DFT results

When AlB2-type hafnium diboride in P6/mmm (-1.6% uniaxial strain along [0001]) is calculated with r2SCAN, the lowest optical-branch frequency at the BZ center (negative for an imaginary mode) is 459.1 cm⁻¹. We ran PBE on gaspéite (nickel carbonate) and found that its lowest optical-branch frequency at the BZ center (negative for an imaginary mode) is 208.9 cm⁻¹. When InGa2AlSb4 in Cm is calculated with PBE, the lowest optical-branch frequency at the BZ center (negative for an imaginary mode) is 33.68 cm⁻¹. When Co3 Ge2 Si1 W3 in P-62m is calculated with PET-OMat-S (machine-learned potential), the lowest optical-branch frequency at the BZ center (negative for an imaginary mode) is 82.06 cm⁻¹. When delafossite CuRhO2 in R-3m (+2.25% shear strain between [0001] and [1-100]) is calculated with PBEsol, the lowest optical-branch frequency at the BZ center (negative for an imaginary mode) is 135.3 cm⁻¹. We ran PET-OMat-S (machine-learned potential) on TiMoN2 (titanium molybdenum nitride) in P3m1 and found that its lowest optical-branch frequency at the BZ center (negative for an imaginary mode) is 121.7 cm⁻¹. When ZrNbN2 (zirconium niobium nitride) in P4/mmm (+1.2% biaxial strain in the (001) plane) is calculated with r2SCAN, the lowest optical-branch frequency at the BZ center (negative for an imaginary mode) is 146.6 cm⁻¹. We ran PBEsol on a free-standing 2D crystal of carbon (+4% uniaxial strain in its plane, at right angles to a shortest lattice vector) and found that its lowest optical-branch frequency at the BZ center (negative for an imaginary mode) is 874.8 cm⁻¹. We ran PET-MAD-S 1.6 (machine-learned potential) on C1 N1 Ti2 in P4/mmm and found that its lowest optical-branch frequency at the BZ center (negative for an imaginary mode) is 250.4 cm⁻¹. We ran MACE-MPA-0 (machine-learned potential) on Ba1 O8 Sc2 Si2 in P-3c1 and found that its lowest optical-branch frequency at the BZ center (negative for an imaginary mode) is 35.20 cm⁻¹. When Ge1 O4 Si1 in Cmmm (+1.6% biaxial strain in the (001) plane) is calculated with LDA, the lowest optical-branch frequency at the BZ center (negative for an imaginary mode) is 182.9 cm⁻¹. We ran PBE on CaF2 in Fm-3m and found that its lowest optical-branch frequency at the BZ center (negative for an imaginary mode) is 229.8 cm⁻¹. When intermetallic Na2Pt in P63/mmc (+0.5% biaxial strain in the (10-10) plane) is calculated with PBE, the lowest optical-branch frequency at the BZ center (negative for an imaginary mode) is -29.91 cm⁻¹. When cubic strontium chloride (-1% biaxial strain in the (001) plane) is calculated with PBEsol, the lowest optical-branch frequency at the BZ center (negative for an imaginary mode) is 146.0 cm⁻¹, the direction-averaged optical dielectric constant is 3.040, the direction-averaged n(0) is 1.744 and the optical anisotropy Δn (n_e − n_o) is 0.003. Experiment gives unstrained SrCl2 (Fm-3m) an electronic permittivity of 2.86 (Lorentz-oscillator analysis of infrared reflectivity) and a refractive index of 1.65 (at 589 nm). When Mg3Al2O6 (magnesium aluminum oxide) in R3m is calculated with rigid-ion Morse (force field), the lowest optical-branch frequency at the BZ center (negative for an imaginary mode) is 65.68 cm⁻¹. We ran GFN1-xTB (tight binding) on zinc-blende AlP in F-43m (+3.6% uniaxial strain along [110], other dimensions held) and found that its lowest optical-branch frequency at the BZ center (negative for an imaginary mode) is 333.1 cm⁻¹. We ran LDA on a free-standing 2D crystal of zirconium diselenide and found that its lowest optical-branch frequency at the BZ center (negative for an imaginary mode) is 113.9 cm⁻¹. When Ga3AlAs4 in Amm2 (at 8 GPa) is calculated with PBE, the lowest optical-branch frequency at the BZ center (negative for an imaginary mode) is 47.19 cm⁻¹. When intermetallic RuNi2Pb in Fm-3m is calculated with vdW-DF, the lowest optical-branch frequency at the BZ center (negative for an imaginary mode) is 103.9 cm⁻¹. We ran MACE-MPA-0 (machine-learned potential) on intermetallic AgNi2Sn in F-43m and found that its lowest optical-branch frequency at the BZ center (negative for an imaginary mode) is 106.0 cm⁻¹. We ran MACE-MPA-0 (machine-learned potential) on Br1 Ca1 Mn1 P1 in P4/mmm (remark: not the ground state) and found that its lowest optical-branch frequency at the BZ center (negative for an imaginary mode) is 32.95 cm⁻¹. When MnFeTi2O6 in R3 is calculated with SevenNet-l3i5 (machine-learned potential), the lowest optical-branch frequency at the BZ center (negative for an imaginary mode) is 101.1 cm⁻¹. We ran MACE-MPA-0 (machine-learned potential) on Cd2 S1 Se1 in P4/mmm (-0.8% uniaxial strain along [001]) and found that its lowest optical-branch frequency at the BZ center (negative for an imaginary mode) is 26.84 cm⁻¹. We ran PBEsol on Ca3SiSe in Imma (-2% biaxial strain in the (001) plane) and found that its lowest optical-branch frequency at the BZ center (negative for an imaginary mode) is -67.35 cm⁻¹.